Computed values

Task: estimate the PBEsol result for Ir substituting for Nb in rhombohedral KNbO3 (space group R3m) (1 in 9) (remark: doubtful).
Answer: largest local spin magnetic moment μ_spin 0.713 Bohr magnetons

Task: estimate the WC result for a neutral missing silicon atom (v_Si) in carborundum (space group Imm2, no. 44) (biaxial ε_∥ = -3% on (110), 32 atoms/cell).
Answer: largest local spin magnetic moment μ_spin 0.410 Bohr magnetons

Task: estimate the HSEsol result for a sheet of FeBr2.
Answer: largest local spin magnetic moment μ_spin 3.617 Bohr magnetons

Task: estimate the HSE06 result for a (010)-oriented TiRuO4 surface (space group Cmmm, no. 65) (thickness t = 6.6 Å).
Answer: largest local spin magnetic moment μ_spin 0.995 Bohr magnetons

Task: estimate the PBEsol result for MnFe2Al (space group Immm, no. 71) (biaxial ε_∥ = +0.75% in (100) ∥ {110}_cubic).
Answer: largest local spin magnetic moment μ_spin 2.105 Bohr magnetons

Task: estimate the PBEsol result for a neutral missing scandium atom (v_Sc) in scandium orthotantalate (space group Cmmm, no. 65) (24-atom simulation cell, -3% equibiaxial strain parallel to (100), a {110} plane of the underlying tetragonal lattice).
Answer: largest local spin magnetic moment μ_spin 0.573 Bohr magnetons

Q: What does BLYP give for isoferroplatinum (Pt3Fe)?
A: The largest local spin magnetic moment μ_spin is 3.077 Bohr magnetons.
As measured, it has an ordered moment of 3.3 μB (for Fe).

Q: What does HSEsol give for a (100)-oriented Sr2FeO3Cl surface (space group P4/nmm, no. 129) (thickness t = 9.7 Å) (remark: not the ground state; doubtful: differences from other cells or methods may come from unequal k-meshes, smearings or other settings)?
A: The largest local spin magnetic moment μ_spin is 3.922 Bohr magnetons.

Task: estimate the PBE result for hexagonal CsNiF3 (space group P63/mmc).
Answer: largest local spin magnetic moment μ_spin 1.643 Bohr magnetons
When it is measured, the ordered moment is 2.26 μB (for Ni, neutron diffraction).

Q: What does LDA+U give for cobalt(II) metavanadate (space group C2/m, no. 12)?
A: The largest local spin magnetic moment μ_spin is 2.623 Bohr magnetons.
In experiments on it, the ordered moment is 4.77 μB (for Co, 4 K, neutron powder diffraction).

Task: estimate the PBE result for a (11-20)-oriented LiCrPBr surface (space group P3m1, no. 156) (thickness t = 7.0 Å).
Answer: largest local spin magnetic moment μ_spin 3.187 Bohr magnetons

Task: estimate the vdW-DF-C09 result for CrAlO2Cl2 (space group Pmm2, no. 25).
Answer: largest local spin magnetic moment μ_spin 2.837 Bohr magnetons

Task: estimate the HSE06 result for a two-dimensional structure of NiClBr (space group R3m, no. 160) (2 layers thick).
Answer: largest local spin magnetic moment μ_spin 1.569 Bohr magnetons

Task: estimate the r²SCAN result for a neutral missing sodium atom (v_Na) (10-fold site) in Na4HgP2 (space group R-3m, no. 166) (28 atoms/cell).
Answer: largest local spin magnetic moment μ_spin 0.068 Bohr magnetons

Q: What does LDA give for KCoO2 (space group Cmme, no. 67)?
A: The largest local spin magnetic moment μ_spin is 2.200 Bohr magnetons.

Task: estimate the PBE result for S substituting for F (1-fold site) in TlAlF4 (space group I4/mcm) (1 in 16).
Answer: largest local spin magnetic moment μ_spin 0.370 Bohr magnetons

Task: estimate the rVV10 result for a two-dimensional structure of rhombohedral chromic chloride (space group R-3, no. 148) (2 layers thick).
Answer: largest local spin magnetic moment μ_spin 2.638 Bohr magnetons

Task: estimate the PBE result for a (11-20)-oriented AgCrTe2 surface (space group R3m, no. 160) (thickness t = 8.2 Å).
Answer: largest local spin magnetic moment μ_spin 3.109 Bohr magnetons

Task: estimate the LAK result for Sc9Al9SN17 (space group P31m).
Answer: largest local spin magnetic moment μ_spin 0.185 Bohr magnetons

Q: What does PBEsol give for FeCo (space group Pm-3m, no. 221)?
A: The largest local spin magnetic moment μ_spin is 2.685 Bohr magnetons, the isotropically averaged Drude plasma energy is 6.352 eV and the directionally averaged resistivity–mean free path product is 7.157 10⁻¹⁶ Ω m².
Measurements on it find an ordered moment of 2.9 μB (for Fe).

Q: What does PBE give for a neutral missing silicon atom (v_Si) (site 2 of 5) in ordered Ge0.5Si2.5N4 (space group Pm, no. 6) (28 atoms/cell) (remark: doubtful)?
A: The largest local spin magnetic moment μ_spin is 0.631 Bohr magnetons.

Q: What does PBEsol+U give for the (10-10) surface of MgNiO2 (space group R-3m) (3.5 Å film)?
A: The largest local spin magnetic moment μ_spin is 1.699 Bohr magnetons.

Q: What does PBE give for manganous sulfide (space group Cmc2_1, no. 36)?
A: The largest local spin magnetic moment μ_spin is 3.856 Bohr magnetons.
In the lab, MnS (α, Fm-3m) shows an ordered moment of 5 μB (for Mn, low temperature, neutron diffraction).

Q: What does TPSS give for rhombohedral chromic bromide?
A: The largest local spin magnetic moment μ_spin is 2.937 Bohr magnetons.
Measurements on it find an ordered moment of 2.74 μB (rhombohedral layered, for Cr, 6 K, neutron powder diffraction).